Q: What does MACE-MPA-0+D3(BJ) (machine-learned potential) give for MgSn₃O₄ (magnesium tin oxide) (space group Pmm2, orthorhombic)?
A: The volume is 17.7 Å³/atom.

Q: What does SevenNet-0 (machine-learned potential) give for NiSe (space group R3m)?
A: The volume is 16.0 Å³/atom.
Measurements on NiSe (P63/mmc) find a volume of 15.55 Å³/atom (diffraction).

Task: estimate the PBEsol result for Ca6N2AsP (space group Pmn21).
Answer: volume 20.6 Å³/atom

Task: estimate the PBE result for ordered In₀.₂₅Sc₀.₂₅Al₀.₅N (space group Pm, monoclinic).
Answer: volume 12.9 Å³/atom

Q: What does PBE give for NiAs-type AuSn?
A: The volume is 23.9 Å³/atom.
Experimentally, it has a volume of 22.35 Å³/atom (diffraction).

Q: What does PBE give for SrPbHfZrO₆ (space group R3m, rhombohedral)?
A: The volume is 14.6 Å³/atom.

Q: What does SevenNet-0 (machine-learned potential) give for FeB-type ZrGe?
A: The volume is 19.2 Å³/atom.

Q: What does revPBE give for In₂GaP₂As (space group Cm, monoclinic)?
A: The volume is 26.0 Å³/atom.

Q: What does MACE-MPA-0 (machine-learned potential) give for HfSiO (space group P4/nmm, tetragonal)?
A: The volume is 12.9 Å³/atom.

Q: What does LDA give for zinc-blende HgTe?
A: The volume is 33.2 Å³/atom.
Experimentally, it has a volume of 33.50 Å³/atom (diffraction).

Task: estimate the PBEsol result for brookite TiO₂.
Answer: volume 10.7 Å³/atom
In the lab, TiO2 (Pbca) shows a volume of 10.72 Å³/atom (diffraction).

Q: What does PBE give for Mg₂AsI (space group R3m, rhombohedral)?
A: The volume is 33.1 Å³/atom.

Q: What does r2SCAN give for CoSnO₃ (cobalt tin oxide) (space group R3̄, rhombohedral)?
A: The volume is 11.3 Å³/atom.

Q: What does PBE+D3(BJ)-ATM give for rock-salt KCl (space group Fm-3m)?
A: The volume is 30.9 Å³/atom.
When it is measured, the volume is 30.94 Å³/atom (diffraction).

Task: estimate the LDA result for Mg₂TiGeO₆ (space group R3, rhombohedral).
Answer: volume 9.8 Å³/atom

Task: estimate the PET-OMat-S (machine-learned potential) result for RuNi₂Si₆ (ruthenium nickel silicide) (space group I4/mmm, tetragonal).
Answer: volume 13.9 Å³/atom